Lattice constant a: theory against experiment

rhombohedral boron subnitride B13N2: calculated: r2SCAN 5.482 Å | expt.: 5.454 Å (rhombohedral, boron carbide type, hexagonal setting, powder X-ray diffraction); 5.446 Å (297 K, diffraction)
KCo2S2 (I4/mmm): calculated: r2SCAN 3.672 Å | expt.: 3.729 Å (powder, Rietveld refinement)
La2Zr2O7 pyrochlore: calculated: HSE06 10.78 Å; LDA 10.65 Å; PBEsol 10.74 Å | expt.: 10.786 Å (pyrochlore, single crystal, X-ray diffraction); 10.793 Å (298 K); 10.795 Å (powder XRD at ambient conditions)
rutile PbO2: calculated: r2SCAN 4.993 Å; PBE 5.082 Å; PBEsol 4.999 Å | expt.: 4.946 Å (rutile); 4.93 Å (rutile)
anti-Ruddlesden-Popper Sr4P2O (I4/mmm): calculated: PBE 4.834 Å; r2SCAN 4.814 Å | expt.: 4.794 Å
rutile MnO2: calculated: HSE06 4.369 Å; r2SCAN 4.383 Å; PBEsol 4.376 Å | expt.: 4.4 Å (pyrolusite); 4.388 Å (pyrolusite, 298 K, X-ray diffraction)
vacancy-ordered double perovskite Rb2TeBr6 (Fm-3m): calculated: HSE06 11 Å; PBE0 10.99 Å; r2SCAN 10.86 Å | expt.: 10.713 Å (X-ray diffraction); 10.774 Å (synchrotron powder X-ray diffraction)
PH4I (P4/nmm): calculated: HSE06+D3 6.33 Å; r2SCAN+D3(BJ) 6.257 Å | expt.: 6.353 Å (tetragonal); 6.35 Å (B25); 6.34 Å